Computed values

* alpha-Sr3(PO4)2 (R-3m): B3LYP isotropic shear modulus 36.9 GPa, tensile modulus (isotropic) 96.7 GPa, isotropic transverse contraction ratio 0.309, C<sub>11</sub> 136 GPa, C<sub>12</sub> 64.3 GPa, C<sub>13</sub> 46.9 GPa
* palladium thiophosphate (P-3m1, trigonal): HSEsol computed band gap E<sub>g</sub> 2.7 eV [experiment: optical gap 2.0 eV (roughly, at 300 K, from a Tauc plot of transmittance, on an exfoliated single crystal)]
* potassium tetracyanomercurate (Fd-3m, cubic): hybrid DFT (HSE06) bulk modulus B 16 GPa
* hexagonal copper(II) selenide: OFR2 a-axis lattice constant 3.962 Å, c 17.203 Å [experiment: a = 3.94, c = 17.26 Å (hexagonal)]
* rutile-type nickel fluoride: r2SCAN+rVV10 C<sub>33</sub> 228 GPa, C<sub>44</sub> 44.2 GPa, C<sub>66</sub> 108 GPa [experiment: C33 220.8 GPa (300 K, ultrasonic pulse superposition), C44 46.5 GPa (300 K, ultrasonic pulse superposition), C66 99.4 GPa (300 K, ultrasonic pulse superposition)]
* clathrate-I Au<sub>3</sub>Ba<sub>4</sub>Ge<sub>20</sub>: vdW-DF2 cell volume per atom 28 Å^3/atom [experiment: volume 23.32 Å³/atom (diffraction)]
* CsCl-type AuSc: rev-vdW-DF2 cell volume per atom 19 Å^3/atom [experiment: volume 19.14 Å³/atom (diffraction)]
* zircon-type yttrium chromate(V): r2SCAN+D3 (remark: D3 may have made this false) a-axis lattice constant 7.095 Å, c 6.232 Å [experiment: a = 7.089, c = 6.281 Å (zircon, 300 K, powder XRD)]